Computed values

At the DFT-LDA level, V3Ru (#223) (remark: doubtful: the average over energy may be far from the value at the Fermi level itself, and can even change the other way) shows a DOS near EF (about ±0.2 eV) of 0.815 states/eV per atom.

At the HSE06 hybrid DFT level, Pt5AlGa (#123) (remark: without LO-TO splitting) shows a highest optical phonon frequency at Γ of 249 cm⁻¹.

In experiments on BP (F-43m), the smallest direct gap is 4.25 eV (film, photo- and electroreflectance). At the evGW@r2SCAN level, wurtzite boron phosphide (#186) (+1% uniaxial strain along [11-20]) shows a calculated minimum direct band gap of 3.745 eV.

According to DFT (PBEsol), BaCdBO3F (#174) (remark: without LO-TO splitting) has a highest optical phonon frequency at Γ of 1226 cm⁻¹.

According to DFT (PBEsol), TaTiSiC3 (#156) has a DOS near EF (about ±0.2 eV) of 0.360 states/eV per atom, a Hill shear modulus of 62.49 GPa, an E_VRH of 169.4 GPa, an elastic modulus C11 of 330.4 GPa, an elastic modulus C12 of 127.3 GPa and an elastic modulus C13 of 121.9 GPa.

According to DFT (PBEsol), LaPt3P (#99) (remark: without LO-TO splitting) has a highest optical phonon frequency at Γ of 405 cm⁻¹.

At the r2SCAN+rVV10+SOC level, Ca2RuZn6 (#164) shows a DOS near EF (about ±0.2 eV) of 0.377 states/eV per atom.

At the DFT-LDA level, Al2Sn2Se3S (#42) (-4.5% uniaxial strain along [010]) (remark: without LO-TO splitting) shows a highest optical phonon frequency at Γ of 447 cm⁻¹.

According to PET-OMat-S (machine-learned potential), BaCuP (#109) has a lowest Γ-point phonon frequency excluding acoustic modes (imaginary reported as negative) of 64.73 cm⁻¹.

According to PET-OMat-S (machine-learned potential), GeSi6C (#160) (+0.8% uniaxial strain along [1-100]) has a lowest Γ-point phonon frequency excluding acoustic modes (imaginary reported as negative) of 87.23 cm⁻¹.

According to r2SCAN meta-GGA, HfZrTi2As2 (I4mm) (at 5 GPa) (remark: without LO-TO splitting) has a highest optical phonon frequency at Γ of 374 cm⁻¹.

According to HSE06 hybrid DFT, Mo3Pb (#223) (remark: without LO-TO splitting) has a highest optical phonon frequency at Γ of 220 cm⁻¹.

At the PET-OMat-S (machine-learned potential) level, Zn8SeTe7 (P3m1) shows a volume of 29 Å³/atom.

At the HSE06 hybrid DFT level, TaTi2C3 (#187) shows a calculated band gap of 0.0 eV.

According to PET-OMAD-S+D3(BJ) (machine-learned potential), Sn3S4Se2 (#8) has a Hill shear modulus of 23.71 GPa, an E_VRH of 60.08 GPa and a Poisson's ratio (Voigt–Reuss–Hill average) of 0.267.

At the PBEsol+SOC level, FeSi2 (Fm-3m) shows a DOS near EF (about ±0.2 eV) of 0.864 states/eV per atom.

According to DFT-LDA, SrFe2P2 (#139) has a volume of 15 Å³/atom.

At the r2SCAN meta-GGA level, CuTe2S (#8) shows a volume of 25 Å³/atom.

At the WC level, BaY3Pd (#221) shows a ΔHf of -0.2 eV/atom.

According to DD-r2SCANH, BaTiAs2O8 (#12) has a calculated minimum direct band gap of 5.678 eV.

According to DFT-LDA, Sc3CuGa5 (#189) has a DOS near EF (about ±0.2 eV) of 0.433 states/eV per atom.

According to HSE06 hybrid DFT, Zn4AsPN6 (Cm) has a calculated minimum direct band gap of 3.977 eV.

At the GFN1-xTB (tight binding) level, Ge3Si7 (R3m) shows a volume of 23 Å³/atom.

At the DFT (PBEsol) level, Hf2N2Te (#71) shows a ΔHf of -1.5 eV/atom.

According to r2SCAN+SOC, ZrMnPt (#129) (remark: not the ground state) has a DOS near EF (about ±0.2 eV) of 0.582 states/eV per atom, a highest spin moment of any atom of 4.125 μ_B and a maximum absolute site-resolved orbital moment m_orb of 0.037 μ_B.

According to DFT (PBEsol), SrCdSn2O6 (R3) has a volume of 13 Å³/atom.

According to HISS, HfTa3Pd2Sb6 (#42) has a calculated band gap of 0.0 eV.

At the DFT (PBEsol) level, YSc3S8 (P1) (remark: without LO-TO splitting) shows a highest optical phonon frequency at Γ of 509 cm⁻¹.

At the vdW-DF2 level, Sn5PbSi4Ge2 (#1) shows a calculated band gap of 0.0 eV.

According to DFT (PBEsol), Sn5Si3 (#6) has a volume of 29 Å³/atom.

According to HSE06 hybrid DFT, IrAsTe (#31) (+2% biaxial strain in the (100) plane) has a volume of 21 Å³/atom.

At the MACE-MPA-0 (machine-learned potential) level, CdCoSnSe4 (#82) (remark: not the ground state) shows an elastic modulus C44 of 18.60 GPa, a Poisson's ratio (Voigt–Reuss–Hill average) of 0.264, a vL (polycrystal) of 2.801 km s⁻¹, a transverse sound velocity vt of the polycrystalline aggregate of 1.586 km s⁻¹ and a θD from the mean sound velocity of 173.8 K.